barium cuprate (P3_121, #152)
functional: r²SCAN+rVV10
cell volume per atom: 16.0 Å³/atom

Zn5SSe2Te2 (Cm, #8)
functional: DFT-r2SCAN
cell volume per atom: 24.2 Å³/atom

AgCa5 (C2/m, #12)
functional: vdW-DF3-opt2
cell volume per atom: 35.0 Å³/atom

ZnRuNi5Hf (Amm2, #38)
functional: DFT-r2SCAN
cell volume per atom: 12.4 Å³/atom

Sr2Mg2GaSn (Pmc21)
functional: DFT-r2SCAN
cell volume per atom: 28.4 Å³/atom

La6BiSbO6 (Cm)
functional: DFT-PBEsol
cell volume per atom: 21.7 Å³/atom

In5Al3Pd2Ce (Cm, #8)
functional: DFT-PBEsol
cell volume per atom: 20.6 Å³/atom

AgAu5 (Cmmm, #65)
functional: DFT-PBEsol
cell volume per atom: 16.9 Å³/atom

LaSF (P-6m2)
functional: DFT-PBEsol
cell volume per atom: 19.2 Å³/atom
measured: LaSF (P4/nmm): volume 19.09 Å³/atom (diffraction)

Bi2Sb2SeTe5 (P2/m, #10)
functional: rev-vdW-DF2
cell volume per atom: 32.8 Å³/atom

Ga2TlCs3O6 (C2/m, #12)
functional: DFT-HSE06
cell volume per atom: 15.7 Å³/atom

Co2Hf3Si2Ge (Cmc2_1, #36)
functional: DFT-HSE06
cell volume per atom: 15.2 Å³/atom